First-principles data

1. hexagonal CoPt (P63/mmc, #194): PET-OMat-S (machine-learned potential) volume per atom 13.6 Å^3/atom; vs measured: CoPt (P4/mmm): volume = 13.34 Å³/atom (diffraction)
2. rhombohedral AlBiFe2O6 (R3, #146): DFT-PBEsol hole conductivity effective mass (directional harmonic mean) 1.616 m_e, maximum local spin moment 3.642 Bohr magnetons
3. trigonal In4TeSe2S (P3m1, #156): PBE+D3(BJ) B_0 27 GPa
4. hexagonal W3ReSe8 (P-6m2, #187): optB86b-vdW calculated E_gap 0.00 eV
5. cubic Sr2CuWO6 (Fm-3m, #225): DFT (r2SCAN) length of lattice vector a 7.928 Å, calculated density 6.912 g cm⁻³, average nearest-neighbor distance 2.108 Å
6. monoclinic LuScTa2O8 (P2, #3), -2% uniaxial strain along [001]: MACE-MPA-0+D3(BJ) (machine-learned potential) E_strained − E_unstrained 3.122 meV atom⁻¹, tension-positive uniaxial stress -4.112 GPa
7. monoclinic RuO4 (C2/c, #15), +0.75% biaxial strain in the (100) plane: r2SCAN+D3(BJ) length of lattice vector a 9.121 Å, b-axis lattice constant 4.339 Å, lattice parameter c 8.333 Å, calculated density 3.728 g cm⁻³, average nearest-neighbor distance 1.688 Å, shortest center-to-vertex distance in the Ru coordination polyhedron 1.688 Å; vs measured: unstrained RuO4 (monoclinic, C2/c): density = 3.29 g/cm³ (298 K)
8. CuGaAsCl (R3m): DFT (LDA) (remark: doubtful) average v_F 6.111 10⁵ m/s
9. AlB2-type TaB2 (P6/mmm, #191), at 2 GPa: DFT-PBE ρλ perpendicular to the c-axis 5.900 10⁻¹⁶ Ω m², ρλ product along [001] 5.578 10⁻¹⁶ Ω m²
10. Au5CuSn6 (P-3m1): DFT (LDA) length of lattice vector a 4.266 Å, lattice parameter c 16.19 Å, calculated density 11.46 g cm⁻³, average nearest-neighbor distance 2.725 Å
11. AgHgVF6 (P-31c): DFT (r2SCAN) calculated band gap on the k-point mesh, which may exceed the true gap (0 if below 0.1 eV) 0.35 eV
12. LaNbO4 (Pmc21), on the lattice of YNbO4: DFT-PBE hole conductivity effective mass (directional harmonic mean) 1.271 m_e
13. trigonal InGaP2 (P3m1, #156): GW (G0W0@PBE) calculated minimum direct band gap 1.270 eV; vs measured: InGaP2 (alloy, F-43m): band gap = 1.9 eV (295 K)
14. GeSi7 (R3m): PET-OMat-S (machine-learned potential) volume per atom 20.8 Å^3/atom
15. tetragonal BaCaRu2O6 (P4/mmm, #123): SevenNet-l3i5 (machine-learned potential) (remark: without LO-TO splitting) ω_max(Γ) 656 cm^-1
16. ZrTiSe2Te2, 2D sheet, +0.75% biaxial strain in its plane: DFT-PBE (remark: without LO-TO splitting) ω_max(Γ) 266 cm^-1
17. SnYSbTe4, 2D sheet: HSE03 (remark: doubtful) CBM depth below vacuum 5.30 eV
18. LiAlO2 (P41212), -1.6% biaxial strain in the (001) plane: DFT-PBEsol perpendicular strain ε_⊥ along the (001) normal 1.420 %
19. Sc2InGaO6 (R3), -1% uniaxial strain along [0001]: revPBE CBM effective mass 0.40 m_e
20. hexagonal AlBNP (P-6m2, #187), on the lattice of AlBNAs: vdW-DF-C09 (remark: without LO-TO splitting) ω_max(Γ) 934 cm^-1
21. Zr2NbN3 (P-3m1): DFT (LDA) calculated E_gap 0.00 eV
22. tetragonal Co2Ni3Si10 (I4/mmm, #139): DFT-PBEsol density of electronic states g(E) within roughly 0.4 eV on either side of the Fermi level 0.206 states/eV per atom, Voigt–Reuss–Hill shear modulus 77.86 GPa, E_Hill 203.6 GPa, single-crystal elastic constant C11 295.7 GPa, single-crystal elastic constant C12 85.57 GPa, single-crystal elastic constant C13 145.2 GPa
23. tetragonal Pb2HfTiO6 (P4/mmm, #123): hybrid DFT (HSE06) calculated minimum direct band gap 2.839 eV
24. hexagonal HfS2 (P63mc, #186): DFT (LDA) volume per atom 21.0 Å^3/atom
25. cubic Zr3SiO8 (P-43m, #215): DFT-PBEsol volume per atom 10.5 Å^3/atom
26. cubic PbZrO3 (Pm-3m, #221): vdW-DF-C09 calculated E_gap 2.28 eV
27. rhombohedral NaLiTa2S6 (R32, #155): BLYP formation energy per atom -1.08 eV/atom
28. cubic Zr6NiZn (Pm-3, #200): DFT-PBEsol formation energy per atom -0.11 eV/atom
29. tetragonal CaSc2Si2 (P4mm, #99): PET-OMAD-S (machine-learned potential) lowest zone-center optical phonon frequency (negative if imaginary) 79.93 cm^-1
30. trigonal Zn4S3Se (P3m1, #156), +0.5% biaxial strain in the (0001) plane: PET-OMAD-S (machine-learned potential) E_strained − E_unstrained 0.455 meV atom⁻¹, mean biaxial stress (tension positive) 0.725 GPa
31. TiSnSe4, 2D sheet, +1.2% biaxial strain in its plane: PET-OMat-S (machine-learned potential) E_strained − E_unstrained 2.404 meV atom⁻¹, mean normal membrane stress (tension positive) 0.769 N/m
32. Ga7AlAs8 (P-4m2): GFN1-xTB (tight binding) lowest zone-center optical phonon frequency (negative if imaginary) 35.84 cm^-1